Calculations on Al4CN2O [I-42m] (at 12 GPa) with r²SCAN (remark: without LO-TO splitting) yield an ω_max(Γ) of 896 cm⁻¹.
Calculations on Lu2O3 [Pnma] with r²SCAN (remark: without LO-TO splitting) yield an ω_max(Γ) of 628 cm⁻¹. As measured, Lu2O3 (Ia-3) has a highest zone-centre phonon of 612 cm⁻¹ (Raman).
Calculations on intermetallic CuPt₂Zn [I4̄m2, #119] with PET-OMat-S (machine-learned potential) (remark: without LO-TO splitting) yield an ω_max(Γ) of 185 cm⁻¹.
Calculations on In₂AlAs₃ (indium aluminum arsenide) [P6₃mc, #186] with PBEsol (remark: without LO-TO splitting) yield an ω_max(Γ) of 357 cm⁻¹.
With PBEsol, we obtain for ZnMn₃Te₄ (zinc manganese telluride) [R3m, #160] (remark: not the ground state; without LO-TO splitting) an ω_max(Γ) of 203 cm⁻¹.
Calculations on GaAl2BN4 [I-42m] (at 6 GPa) with r²SCAN (remark: without LO-TO splitting) yield an ω_max(Γ) of 833 cm⁻¹.
Calculations on Mn₄Mg₄Si₃Ge [I4mm, #107] (uniaxially strained by +1.5% along [110], zero transverse strain) with PBEsol (remark: not the ground state; without LO-TO splitting) yield an ω_max(Γ) of 370 cm⁻¹.
Calculations on intermetallic OsPt₂ [P3̄m1, #164] with r²SCAN (remark: without LO-TO splitting) yield an ω_max(Γ) of 175 cm⁻¹.
Calculations on SiGe5 [P-4m2] with PBEsol (remark: without LO-TO splitting) yield an ω_max(Γ) of 393 cm⁻¹.
Calculations on Sc₂SeP [P6₃/mmc, #194] with PBEsol (remark: without LO-TO splitting) yield an ω_max(Γ) of 371 cm⁻¹.
Calculations on Sc₃InGaN₅ (scandium indium gallium nitride) [Imm2, #44] with PET-OMAD-S (machine-learned potential) (remark: without LO-TO splitting) yield an ω_max(Γ) of 640 cm⁻¹.
With rVV10, we obtain for 1T-TiS2 [P-3m1] (+1% uniaxial strain along [11-20]) (remark: without LO-TO splitting) an ω_max(Γ) of 345 cm⁻¹.
Calculations on Hg₂Cd₃S₄Te [Imm2, #44] (under 4 GPa pressure) with PBEsol (remark: without LO-TO splitting) yield an ω_max(Γ) of 301 cm⁻¹.
With PET-OMat-S (machine-learned potential), we obtain for Os3As2 [P-3m1] (+4.5% shear strain between [0001] and [11-20]) (remark: without LO-TO splitting) an ω_max(Γ) of 268 cm⁻¹.
Calculations on rhombohedral graphite (C) [R3̄m, #166] with rev-vdW-DF2 (remark: without LO-TO splitting) yield an ω_max(Γ) of 1558 cm⁻¹. Measurements on C (diamond, Fd-3m) find a highest zone-centre phonon of 1332 cm⁻¹ (single crystal, Raman).
Calculations on Li₃CuCl₄ (lithium copper chloride) [R3m, #160] with vdW-DF2 (remark: without LO-TO splitting) yield an ω_max(Γ) of 399 cm⁻¹.